Calculated properties

PBEsol run on Fe3Ni2(110) slab (No. 139), 7.1 Å film finished: density of states within about 0.2 eV of the Fermi level = 1.069 states/eV per atom, spin polarisation near the Fermi level = -67.33 %, largest spin moment on one atom = 2.951 μB
PBEsol run on CdTiH3F3 (No. 47), O at the F position (OF) (1-fold site), 16.7% O (remark: doubtful) finished: density of states within about 0.4 eV of the Fermi level = 0.076 states/eV per atom
MACE-MPA-0 (machine-learned potential) run on Ag, substitutional Cd (CdAg), 1 in 27 finished: substitution energy = -0.2 eV
PBE+D3(BJ) run on rhombohedral BiI3 (No. 148) finished: lattice constant a = 7.526 Å, lattice constant c = 20.64 Å, density = 5.804 g/cm³, mean distance to the nearest neighbour = 3.089 Å, mean spacing of the layers = 6.879 Å; vs experiment: a = 7.526, c = 20.731 Å (rhombohedral layered, 300 K, hexagonal setting, synchrotron powder XRD), density = 5.778 g/cm³ (trigonal, D0_5 type)
PBE run on SnGe(11-20) slab (No. 194), 4.1 Å film finished: surface energy = 0.4 J/m2
WC run on Co, (0001) surface slab, about 14 Å thick, with Rh for the outermost Co finished: density of states within about 0.2 eV of the Fermi level = 1.126 states/eV per atom, spin polarisation near the Fermi level = -29.69 %, largest spin moment on one atom = 1.794 μB
PET-OMat-S+D3(BJ) (machine-learned potential) run on GaAl2N3(11-20) slab (No. 156), 9.4 Å film finished: surface energy = 2.5 J/m2
r2SCAN+rVV10 run on Fe2Co2PdPtNi2 (R3m) finished: density of states within about 0.4 eV of the Fermi level = 1.067 states/eV per atom, spin polarisation near the Fermi level = -71.41 %, largest spin moment on one atom = 3.065 μB
MACE-MPA-0+D3(BJ) (machine-learned potential) run on Sb2S3 (No. 12), freestanding sheet, 1 layer finished: cleavage energy = 0.2 J/m2
HSE06 run on K4BePAs (R3m) finished: calculated band gap = 1.6 eV
PBE run on MgZn(001) slab (No. 12), 18.4 Å film finished: density of states within about 0.2 eV of the Fermi level = 0.359 states/eV per atom
r²SCAN run on PdAg3(11-20) slab (No. 187), 5.6 Å film finished: work function = 4.2 eV
PW91 run on HfSSe, freestanding sheet finished: electron affinity = 5.1 eV
PET-MAD-S 1.6 (machine-learned potential) run on CaCuP(11-20) slab (No. 194), 8.0 Å film finished: surface energy = 1.3 J/m2
PW91 run on CaBe2Ge2 (P4/nmm), (100) surface, 8.1 Å film (remark: doubtful: it includes the strain energy of another functional's geometry) finished: surface energy = 0.9 J/m2
LAK run on PdSeO3 (No. 11), freestanding sheet, 1 layer (remark: doubtful: it includes the strain energy of another functional's geometry) finished: cleavage energy = 0.3 J/m2
PBE run on Hf2N2S (No. 71), neutral N self-interstitial (N_i), 25-atom cell finished: calculated widest gap near the Fermi level = 1.519 eV, calculated gap between filled and empty levels = 0.411 eV
r²SCAN run on Al2S3 (No. 167), neutral missing Al atom (VAl), 30-atom cell (remark: doubtful: the moment doesn't fit the electron count, so bands are partly filled on this k-mesh) finished: net spin moment of the cell = 2.125 μB, largest spin moment on one atom = 0.241 μB
PBE+D3 run on Na6O2BrCl (No. 225), neutral Br on the Cl site (BrCl), 40-atom cell, from the pure elements (remark: doubtful: it includes the strain energy of another functional's geometry) finished: formation energy = 0.2 eV
HSEsol run on InS (No. 187), freestanding sheet, 1 layer finished: calculated band gap = 2.8 eV; vs experiment: bulk InS (orthorhombic, Pnnm): band gap = 2.07 eV (4.2 K)
PBE run on PdPt, (101) surface slab, about 11 Å thick ({111} on the underlying cubic axes) finished: calculated band gap = 0.0 eV
rev-vdW-DF2 run on TiSeTe (P3m1) finished: volume = 25 Å³/atom
r²SCAN run on NaSb(001) slab (No. 14), 11.0 Å film finished: surface energy = 0.2 J/m2
r²SCAN run on KLi2PS4 (No. 121), neutral S on the P site (SP), 32-atom cell finished: net spin moment of the cell = 0.998 μB, largest spin moment on one atom = 0.123 μB
PBE run on Ni2SiO4 spinel finished: volume = 10 Å³/atom; vs experiment: volume = 9.30 Å³/atom (296 K, diffraction)
r²SCAN run on AlSc2N3(001) slab (No. 139), 6.5 Å film finished: mean distance to the nearest neighbour = 2.047 Å, distance between the film's outermost nuclei = 4.140 Å, shortest distance between two atoms = 2.023 Å
PET-MAD-S 1.6+D3(BJ) (machine-learned potential) run on Cs7KF8 (Fm-3m) finished: formation energy = -2.9 eV/atom
PBE run on TiGeSb(100) slab (No. 129), 9.2 Å film finished: density of states within about 0.2 eV of the Fermi level = 0.712 states/eV per atom
r²SCAN run on PdNi, (110) surface slab, about 9 Å thick ({100} on the underlying cubic axes), with Ru for the outermost Pd finished: net magnetic moment = 1.0 μB/atom
PBEsol+D3(BJ) run on AuCu3-type LuGa3, neutral Ga on the Lu site (GaLu), 32-atom cell, Lu-rich (remark: doubtful: it includes the strain energy of another functional's geometry) finished: formation energy = 3.9 eV
r²SCAN run on Ga4Al2As5N (No. 6), neutral missing Al atom (VAl) (next to 1 N), 24-atom cell (remark: doubtful: the result may have an error that comes from the set-up or the analysis) finished: mean outward shift of the defect site's first shell of neighbours = 0.314 Å
PBE run on CaMgHf2P4 (P4/mmm), In substituting for Mg, 1 in 8 finished: density of states within about 0.4 eV of the Fermi level = 0.246 states/eV per atom